DFT results

1T-S$_{2}$Zr | vdW-DF3-opt2 (remark: without LO-TO splitting) | highest optical phonon frequency at Γ: 321 cm^-1 [experimental value: highest zone-centre phonon = 334 cm⁻¹ (1T trigonal, 300 K, micro-Raman spectroscopy)]
Cs$_{2}$Hg$_{6}$S$_{7}$ (P4$_{2}$nm, tetragonal), geometry from r2SCAN plus rVV10 nonlocal correlation | G0W0 and the Wannier-Mott model, for the lowest exciton, which may be dark or indirect (remark: with the binding by the Wannier–Mott model) | calculated optical gap: 1.69 eV [experimental value: band gap = 1.61 eV]
Ga$_{4}$S$_{7}$Sn (Pc, monoclinic) | HSE06, corrected for spin-orbit coupling | calculated E$_{gap}$: 3.19 eV [experimental value: band gap = 3.1 eV (monoclinic)]
tetragonal Si$_{2}$W | LAK | formation energy per atom: -0.20 eV per atom [experimental value: formation enthalpy = -91.8 kJ/mol]
B2 BrTl | OFR2 | long-wavelength transverse optical (TO) phonon frequency: 38.1 cm^-1 [experimental value: zone-centre TO phonon = 43 cm⁻¹ (infrared reflectivity oscillator fit)]
Co$_{3}$O$_{4}$ (Fd$\bar{3}$m, cubic) | DFT-LDA (remark: in its own antiferromagnetic order) | net magnetic moment μ: 0.00 Bohr magnetons per atom
orthorhombic perovskite O$_{3}$PbSr | revPBE | a-axis length: 6.145 Å | unit-cell edge length b: 8.537 Å | c-axis lattice parameter: 5.994 Å [experimental value: a = 5.952 Å (14 K, powder XRD, on the paper's own axes)]
eskolaite (Cr$_{2}$O$_{3}$) | RPBE (remark: without LO-TO splitting) | highest optical phonon frequency at Γ: 593 cm^-1
zinc-blende AsIn (F$\bar{4}$3m, cubic) | DFT (PBE) | c$_{33}$: 70.6 GPa | c$_{44}$: 33.5 GPa | c$_{66}$: 33.5 GPa [experimental value: C44 = 39.59 GPa]
kagome FeGe | vdW-DF-cx | a-axis length: 4.909 Å | c-axis lattice parameter: 3.996 Å [experimental value: a = 4.993, c = 4.053 Å (B35 (CoSn-type) kagome, single crystal, 270 K, synchrotron single-crystal XRD)]
Al$_{2}$H$_{2}$O$_{6}$Si (Pnma, orthorhombic) | rVV10 | a-axis length: 9.067 Å | unit-cell edge length b: 8.639 Å | c-axis lattice parameter: 4.714 Å
ilmenite NiO$_{3}$Ti | AM05 | local spin moment on Ni: 1.43 Bohr magnetons [experimental value: ordered moment = 2.2 μB (trigonal, for Ni, 4.2 K)]
CaPtO3 (Cmcm) | BLYP | calculated minimum direct energy gap: 1.25 eV
AuI (P4$_{2}$/ncm, tetragonal) | vdW-DF2 (remark: it relaxed far from the starting structure) | calculated minimum direct energy gap: 2.06 eV
TlBiTe2 (R-3m) | r2SCAN+D3 | a-axis length: 4.523 Å | c-axis lattice parameter: 23.551 Å [experimental value: a = 4.509, c = 23.13 Å (F5_1)]
BaO$_{11}$V$_{6}$ (P6$_{3}$/mmc, hexagonal) | r2SCAN+D4 | c$_{33}$: 297 GPa | c$_{44}$: 98.6 GPa | c$_{66}$: 91.0 GPa